[PET-MAD-S 1.6 (machine-learned potential)] K2Sn2CS (P3m1): elastic stiffness c44 = 8.70 GPa
[SevenNet-0 (machine-learned potential)] Fe-Pt-Ni compound Fe4PtNi3 (C2/m), +1.5% isotropic strain within the (001) plane: elastic strain energy = 2.895 meV per atom, avg. in-plane stress (+ = tension) = 2.603 GPa
[PBE+D3] ordered Al0.5Ga1.5O3 (R3), +2% isotropic strain within the (0001) plane: electron effective mass = 0.25 mₑ
[MACE-MPA-0 (machine-learned potential)] CrSi (chromium monosilicide) (P63/mmc): volume per atom = 17 Å³/atom [experiment: CrSi (P213): volume 12.33 Å³/atom (diffraction)]
[PBE+D3(BJ)] Sn3PtS6Se2 (Cm): calculated VBM–CBM gap = 0.6 eV
[HSE] HgZnSTe (P3m1), under biaxial strain of +1.5% in the (0001) plane, other dimensions fixed: calculated smallest valence-to-conduction band gap at the same k-point = 0.557 eV
[GGA-PBEsol] ordered Sn0.25Si0.75 (R3m), uniaxial strain ∥ [0001]: +1.5% (remark: without LO-TO splitting): highest phonon wavenumber at q = 0 (without LO–TO splitting) = 453 cm⁻¹
[GGA-PBEsol] RuAs2 (ruthenium diarsenide) (Pnnm), in the unit cell of FeAs2: Hill shear modulus = 139.0 GPa, Hill-averaged Young's modulus = 359.5 GPa
[GGA-PBE] Ti8Al4CN3 (P-3m1), +1.5% biaxial strain in the (10-10) plane, other dimensions held: electronic DOS in a window of about ±0.4 eV centered on the Fermi energy = 0.468 states/eV per atom, elastic strain energy = 6.666 meV per atom, avg. in-plane stress (+ = tension) = 5.209 GPa
[PBE+U] In2Mn4O9 (indium manganese oxide) (C2/m): volume per atom = 13 Å³/atom
[GGA-PBEsol] Hg-1223 (HgBa2Ca2Cu3O8), +0.75% isotropic strain within the (100) plane: volume per atom = 15 Å³/atom
[rev-vdW-DF2] Si5C4Ge (R3m): volume per atom = 13 Å³/atom
[r²SCAN] HfZr2CN2 (P3m1): volume per atom = 12 Å³/atom
[PBE+D3(BJ)] Zn3InGaO6 (zinc indium gallium oxide) (R3m), uniaxial strain ∥ [0001]: -1.5%: direction-averaged hole mass mh (harmonic mean) = 0.921 mₑ
[GGA-PBEsol] TiSiO4 (C2/m), +3% uniaxial strain along [010]: calculated VBM–CBM gap = 2.4 eV
[GGA-PBE] ordered PbS0.75Se0.25 (R-3m): volume per atom = 28 Å³/atom